Simulation summary

1. KSc2AgO4 in C2/m, +3% uniaxial strain along [100]: PBEsol cell parameter a 12.84 Å, unit-cell parameter b 3.200 Å, c-axis length 5.532 Å, density 4.674 g/cm³, average nearest-neighbour interatomic distance 2.127 Å, shortest bond length from Ag to its first coordination sphere 2.188 Å
2. GeBi2S2Te2 in R3m: LDA (remark: doubtful: the gap is so narrow that the bands may be crossed or inverted) calculated energy band gap 0.1 eV
3. R8 silicon, +0.5% uniaxial strain along [0001]: SCC-DFTB (tight binding) (remark: without LO-TO splitting) top zone-centre optical mode 484 cm-1 [measured: unstrained Si (Fd-3m): highest zone-centre phonon = 520 cm⁻¹ (Raman scattering)]
4. TaWS2Se2 in P3m1, -3% biaxial strain in the (0001) plane: PBE electronic density of states near the Fermi level (within about 0.2 eV) 0.453 states/eV per atom
5. ZrHfC2 in R-3m: r2SCAN density 9.543 g/cm³, average nearest-neighbour interatomic distance 2.332 Å, cell parameter a 3.306 Å, c-axis length 16.20 Å, mean Hf-site bond distance (CN = 6) 2.326 Å
6. TiNb2TaO8 in Pm: SCAN (remark: doubtful: it includes the strain energy of another functional's geometry) formation energy from the elements -2.9 eV per atom
7. antifluorite potassium telluride: PBEsol average volume per atom 44 Å³ per atom [measured: volume = 45.15 Å³/atom (diffraction)]
8. ScSb3Se4Te2 in R3m: PET-OMat-S+D3(BJ) (machine-learned potential) formation energy from the elements -0.5 eV per atom
9. Cd2SSe in P-4m2: PBE calculated E_g (direct) 0.811 eV
10. NiCoIn in P63/mmc, at 16 GPa: revPBE (remark: doubtful) largest local spin magnetic moment μ_spin 0.441 μ_B
11. Li2F in P-3m1: r2SCAN average volume per atom 12 Å³ per atom
12. Pb3VO4F3 in R3: PBE+U average volume per atom 21 Å³ per atom
13. beta-lithium aluminide in Fd-3m, at 5 GPa: rSCAN average volume per atom 15 Å³ per atom
14. LaYV2O6 in P-3m1, no spin: PBE electronic density of states near the Fermi level (within about 0.2 eV) 1.197 states/eV per atom
15. Y2InVO7 in Cm: PET-OMat-S+D3(BJ) (machine-learned potential) average volume per atom 16 Å³ per atom
16. TiGeO4 in P-421m: r2SCAN average volume per atom 10 Å³ per atom
17. VC (vanadium carbide) in P63/mmc, started as wurtzite: PBE formation energy from the elements -0.4 eV per atom [measured: VC (cubic, Fm-3m): formation enthalpy = -100.8 kJ/mol (298 K)]
18. BaNiF4 (barium nickel fluoride) in Cmc21, -1.5% uniaxial strain along [100]: PBEsol calculated energy band gap 0.8 eV
19. ordered AlAs0.5Sb0.5 in R3m, +2.4% biaxial strain in the (10-10) plane, other dimensions held: SevenNet-0 (machine-learned potential) (remark: without LO-TO splitting) top zone-centre optical mode 285 cm-1
20. SnGe4S3Te2 in R3m, -4.5% uniaxial strain along [1-100], other dimensions held: rev-vdW-DF2 ΔE vs. the undeformed cell 16.55 meV atom⁻¹, axial stress under uniaxial loading (tensile positive) -4.946 GPa
21. ordered SrZr0.5Ti0.5O3 in Amm2: rigid-ion Morse (force field) (remark: doubtful; without LO-TO splitting) top zone-centre optical mode 963 cm-1
22. ordered Y3Sc0.5In0.5N4 in C2/m: PET-MAD-S 1.6 (machine-learned potential) VRH shear modulus G 109.7 GPa, E_Hill 266.5 GPa, ν_VRH 0.214, longitudinal wave velocity of the polycrystalline aggregate 7.119 km/s, isotropic aggregate V_S 4.292 km/s, Debye temperature (elastic) 585.8 K
23. LiInIr4O8 in F-43m: SevenNet-0 (machine-learned potential) (remark: without LO-TO splitting) top zone-centre optical mode 461 cm-1
24. B2Nb2SO7 in Cm, -3% biaxial strain in the (010) plane, other dimensions held: PBE0@PBE calculated energy band gap 3.2 eV